DFT (PBE) run on BiSbO4 [Cmmm], +0.8% uniaxial strain along [010] finished: average volume per atom = 14.8 A^3/atom; vs measured: unstrained BiSbO4 (C2/c): volume = 12.86 Å³/atom (293 K, diffraction)
r2SCAN meta-GGA run on Pb6SiC5 [Cm, monoclinic] finished: density ρ = 8.425 g/cm3, ⟨d_NN⟩ = 2.074 Å, cell length a = 15.93 Å, unit cell dimension b = 3.218 Å, lattice parameter c = 11.19 Å, β angle of the conventional unit cell = 113.8 deg
DFT (PBE) run on Ba3La2Bi3 [P-4m2], on the lattice of Ba3Ca2Bi3 finished: ⟨d_NN⟩ = 3.545 Å, average first-shell bond length around the La site = 3.495 Å
PBEsol+D3(BJ) run on stannite copper cadmium tin sulfide, (001) in-plane biaxial strain of +2.4% finished: calculated bandgap energy = 0.00 eV; vs measured: unstrained Cu2CdSnS4 (I-42m): band gap = 1.38 eV
CHGNet 0.3.0 (machine-learned potential) run on RuFe2Ni [P4/mmm, tetragonal], uniaxial [001] strain of +2% finished: average volume per atom = 12.3 A^3/atom
r2SCAN meta-GGA run on ordered W0.5Mo0.5 [Ama2, orthorhombic] finished: average volume per atom = 16.1 A^3/atom
DFT (PBEsol) run on SnIn2Se4, freestanding sheet finished: electronic density of states near the Fermi level (within about 0.2 eV) = 0.268 states/eV per atom
PET-OMAD-S+D3(BJ) (machine-learned potential) run on ordered Bi2Se1.5Te1.5 [P2/m, monoclinic] finished: average volume per atom = 29.0 A^3/atom
r2SCAN meta-GGA run on SrGa2TiO6 [R32, rhombohedral], at the lattice parameters of SrAl2TiO6 finished: calculated bandgap energy = 2.27 eV
SevenNet-l3i5+D3(BJ) (machine-learned potential) run on ordered In0.625Ga0.375Te0.375Se0.625 [Cm, monoclinic] finished: lowest zone-center optical phonon frequency (negative if imaginary) = 15.16 1/cm
PBEsol+D3(BJ) run on AuZn2Ge2 [Ccc2, orthorhombic] (remark: doubtful: it includes the strain energy of another functional's geometry) finished: ΔH_f = 0.11 eV/atom
LAK run on AgPb2 [P6/mmm, hexagonal] (remark: doubtful: it includes the strain energy of another functional's geometry) finished: ΔH_f = 0.24 eV/atom